Task: estimate the GGA-PBEsol result for NaIrSe2 in R-3m (remark: doubtful).
Answer: average high-frequency dielectric constant 12.59 and orientationally averaged refractive index in the long-wavelength limit 3.548

Task: estimate the PET-OMat-S (machine-learned potential) result for Fe2Pt3Co in C2/m.
Answer: modulus of rigidity (Hill average) 87.71 GPa, modulus of elasticity (Hill average) 229.6 GPa, VRH Poisson's ratio 0.309, longitudinal wave velocity of the polycrystalline aggregate 4.579 km/s, polycrystalline shear wave velocity 2.409 km/s and Debye characteristic temperature from elastic data 334.0 K

Task: estimate the GGA-PBEsol result for TiAgAu in I4mm.
Answer: C33 258.0 GPa, C44 78.60 GPa and maximum atom-resolved spin moment 0.302 Bohr magnetons

Q: What does GGA-PBEsol give for Mg5S3SeTe in R3m?
A: The hole effective mass m_h* harmonically averaged over directions is 0.448 mₑ.

Task: estimate the r²SCAN result for CdGaSbS in R3m (under biaxial strain of -2.4% in the (11-20) plane).
Answer: strain-induced change in total energy 11.37 meV atom⁻¹ and mean biaxial stress (tension positive) -2.704 GPa

Q: What does r²SCAN give for InGa2SbAs4 in Pmm2?
A: The electronic density of states near the Fermi level (within about 0.2 eV) is 0.224 states/eV per atom.

Task: estimate the BLYP result for AlB2-type calcium disilicide (P = 10 GPa).
Answer: softest optical mode frequency at q = 0 (negative if unstable) -41.97 cm^-1

Q: What does vdW-DF3-opt1 give for lime (CaO)?
A: The V/N is 13.5 A^3/atom.
When it is measured, the volume is 13.97 Å³/atom (293 K, diffraction).

Task: estimate the GGA-PBEsol result for K2AgPO4 in I-42m.
Answer: formation energy from the elements -1.80 eV/atom

Task: estimate the HSE06 result for anti-K2NiF4-type Ca4Bi2O.
Answer: a-axis length 4.738 Å, lattice parameter c 16.55 Å, volumetric mass density 5.310 g/cm³ and average distance from each atom to its closest neighbor 2.716 Å
Experimentally, it has a = 4.719 Å.

Task: estimate the GGA-PBEsol result for HgSbP in P3m1.
Answer: a-axis length 3.834 Å, lattice parameter c 5.455 Å, volumetric mass density 8.448 g/cm³ and average distance from each atom to its closest neighbor 2.724 Å

Task: estimate the RS-DDH result for open-framework silicon (Si24) ([010], [001] shear strain component = +2.25%).
Answer: calculated bandgap energy 0.91 eV
Measurements on unstrained Si (Si24, orthorhombic, Cmcm) find a band gap of 1.3 eV (direct, approximate value).

Q: What does HSE06 give for Cs2KRbAg2P2 in Pm?
A: The calculated bandgap energy is 1.71 eV.

Task: estimate the HSE06 result for Ba2AlBiO6 in Fm-3m.
Answer: calculated bandgap energy 1.19 eV

Q: What does LDA (VWN) give for antiperovskite Mn3ZnN in Pm-3m?
A: The magnetization M is 1.39 μ_B/atom.

Q: What does HSE06 give for Ta2NbIrNi2 in I4mm?
A: The electronic density of states near the Fermi level (within about 0.4 eV) is 0.677 states/eV per atom and the formation energy referenced to the P4/mmm phases of Nb3IrNi2 and Ta3IrNi2 is -3.748 meV atom⁻¹.

Q: What does GGA-PBEsol give for scandium(III) sulfide in R-3c?
A: The C33 is 131.2 GPa, the C44 is 43.12 GPa, the VRH Poisson's ratio is 0.328, the longitudinal wave velocity of the polycrystalline aggregate is 6.651 km/s, the polycrystalline shear wave velocity is 3.366 km/s and the Debye characteristic temperature from elastic data is 409.8 K.

Task: estimate the PET-OMat-S (machine-learned potential) result for CoFe7 in Fm-3m.
Answer: modulus of rigidity (Hill average) 77.58 GPa, modulus of elasticity (Hill average) 161.8 GPa, C11 89.24 GPa, C12 43.90 GPa, C44 165.2 GPa and VRH Poisson's ratio 0.043

Q: What does HSE06+D3(BJ) give for Bi2Sb2S3Te3 in R-3m?
A: The formation energy from the elements is -0.29 eV/atom.

Q: What does LDA give for CuAl3 in Pmmn?
A: The calculated bandgap energy is 0.00 eV.

Q: What does PET-MAD-S 1.6 (machine-learned potential) give for In2GaAl2N5 in R3m?
A: The modulus of rigidity (Hill average) is 83.63 GPa, the modulus of elasticity (Hill average) is 215.9 GPa, the C11 is 302.6 GPa, the C12 is 108.3 GPa, the C13 is 89.09 GPa and the C33 is 375.7 GPa.

Task: estimate the r²SCAN result for Y2Fe2CSi2 in C2/m (P = 1.5 GPa).
Answer: softest optical mode frequency at q = 0 (negative if unstable) 150.5 cm^-1

Task: estimate the GGA-PBEsol result for Mo2Si3C5 in R3m (under biaxial strain of +1% in the (0001) plane).
Answer: calculated bandgap energy 0.00 eV

Task: estimate the GGA-PBEsol result for Pb2CdS3 in P-3m1.
Answer: V/N 23.6 A^3/atom

Q: What does HSE06 give for Zn6S5Se in C222?
A: The calculated min. direct gap is 3.170 eV.

Task: estimate the GLLB-SC result for ordered Ga0.5Al0.5N in P3m1 (P = 6 GPa).
Answer: electron effective mass m* 0.26 mₑ

Q: What does HSE06 give for Sc2NS in R-3m?
A: The calculated bandgap energy is 0.00 eV.

Q: What does SCAN give for Sc2RhPd in Fm-3m?
A: The electronic density of states near the Fermi level (within about 0.2 eV) is 0.503 states/eV per atom and the avg. Fermi velocity v_F is 6.541 10⁵ m/s.

Q: What does HSE06 give for SrGeP2O8 in C2/m (under uniaxial strain of +1% in the [010] direction)?
A: The calculated bandgap energy is 6.37 eV.

Q: What does GGA-PBEsol give for BaVPO6 in P312 (remark: without LO-TO splitting)?
A: The top zone-centre optical mode is 764 cm^-1.

Task: estimate the PET-OMat-S (machine-learned potential) result for Al2NP in P3m1.
Answer: modulus of rigidity (Hill average) 60.00 GPa, modulus of elasticity (Hill average) 152.9 GPa, C11 183.4 GPa, C12 62.19 GPa, C13 72.54 GPa and C33 246.2 GPa

Task: estimate the PBE0 result for ordered Al2Se1.5S1.5 in P1.
Answer: polycrystalline shear wave velocity 2.693 km/s and Debye characteristic temperature from elastic data 308.5 K